First-principles data

HSE06 predicts that MgCd2Te3 in Cc, No. 9 (uniaxial strain ∥ [010]: +0.5%) has an a of 7.975 angstrom, a b-axis length of 13.91 angstrom, a c of 7.981 angstrom, a ρ_calc of 5.023 g cm⁻³, an average nearest-neighbor distance of 2.811 angstrom and a shortest center-to-vertex distance in the Cd coordination polyhedron of 2.841 angstrom.
HSE06 predicts that Cs5AuAsP in R3m has an a of 6.232 angstrom, a c of 28.34 angstrom, a ρ_calc of 5.055 g cm⁻³ and an average nearest-neighbor distance of 3.230 angstrom.
r²SCAN gives C15 HfFe2 in Fd-3m, No. 227 an a of 7.033 angstrom, a ρ_calc of 11.08 g cm⁻³ and an average nearest-neighbor distance of 2.629 angstrom. Experimentally, it has a = 7.02 Å.
r²SCAN gives chromium gallium carbide MAX phase (uniaxial strain ∥ [0001]: +1%) an a of 2.846 angstrom, a c of 12.53 angstrom, a ρ_calc of 7.020 g cm⁻³, an average nearest-neighbor distance of 2.129 angstrom, a shortest center-to-vertex distance in the Cr coordination polyhedron of 1.960 angstrom and a distance from Cr to its farthest first-shell neighbor of 1.960 angstrom. In the lab, unstrained Cr2GaC (P63/mmc) shows a = 2.885, c = 12.606 Å (295 K, powder XRD) and a density of 6.81 g/cm³ (theoretical density from lattice parameters).
r²SCAN gives LaNiO3 in R-3c, No. 167 an a of 5.430 angstrom, a c of 13.07 angstrom, a ρ_calc of 7.331 g cm⁻³ and an average nearest-neighbor distance of 2.033 angstrom. Experimentally, it has a = 3.846 Å (perovskite, pseudocubic cell) and a density of 7.219 g/cm³ (rhombohedral).
r²SCAN gives Ti3Si5Ge in C2, No. 5 an a of 4.741 angstrom, a b-axis length of 8.220 angstrom, a c of 6.596 angstrom, a ρ_calc of 4.608 g cm⁻³, an average nearest-neighbor distance of 2.564 angstrom and a conventional unit cell angle β of 90.02 deg.
r2SCAN+D3(BJ) predicts that SnV2S6 in C2/m, No. 12 (ferromagnetic) has an a of 11.79 angstrom, a b-axis length of 3.390 angstrom, a c of 9.891 angstrom, a ρ_calc of 3.874 g cm⁻³, an average nearest-neighbor distance of 2.383 angstrom and a conventional unit cell angle β of 116.4 deg.
PBEsol gives HfZr2VN4 in Cm, No. 8 (uniaxial strain ∥ [100]: -1.5%) an a of 5.376 angstrom, a b-axis length of 3.166 angstrom, a c of 10.34 angstrom, a ρ_calc of 8.960 g cm⁻³, an average nearest-neighbor distance of 2.184 angstrom and a shortest center-to-vertex distance in the N coordination polyhedron of 2.107 angstrom.